Simulation summary

WAu4 in I4/m was studied in r2SCAN (remark: doubtful: the average over energy may be far from the value at the Fermi level itself, and can even change the other way), where its density of states within about 0.2 eV of the Fermi level equals 0.898 states/eV per atom.

C7H6ClN3O4S2 in P1 (+1.5% biaxial strain in the (001) plane) was studied in r²SCAN+D3(BJ), where its volume equals 11.4 Å³/atom. Experiment gives unstrained C7H6ClN3O4S2 (P1) a volume of 11.34 Å³/atom (130 K, diffraction).

Ni4Sn3Sb in Pmm2 was studied in r2SCAN, where its volume equals 17.0 Å³/atom.

Within RS-DDH, CS2 in Pbcn is found to have a calculated band gap of 5.58 eV.

Ca2RhO4 in I4/mmm was studied in r²SCAN+SOC, where its net magnetic moment equals 0.14 μB/atom.

Within PBEsol, CsCdBiBr6 in P312 (remark: without LO-TO splitting) is found to have a highest zone-center phonon frequency of 162 cm-1.

Within r2SCAN, RuPt2NiAl4 in Cmmm (+2% biaxial strain in the (010) plane) is found to have a density of states within about 0.2 eV of the Fermi level of 0.439 states/eV per atom, an energy relative to the unstrained cell of 4.444 meV/atom and a mean in-plane stress, positive in tension of 1.731 GPa.

Ru5Ga3 in Cmmm was studied in r2SCAN, where its formation energy equals -0.18 eV/atom.

Within PBEsol, BaHfPb2O6 in P4mm is found to have a formation energy of -2.21 eV/atom.

Within PBEsol, Au8In2SnPbSb4 in Cmmm is found to have a volume of 22.8 Å³/atom.

Within PBEsol, MgGeO3 in R-3 (R-3 order with 62% unlike pairs) is found to have a volume of 10.0 Å³/atom. In experiments on MgGeO3 (C2/c), the volume is 10.88 Å³/atom (293 K, diffraction).

Within HSE06, Si6C5Sn in P3m1 (remark: doubtful: it includes the strain energy of another functional's geometry) is found to have a formation energy of 0.53 eV/atom.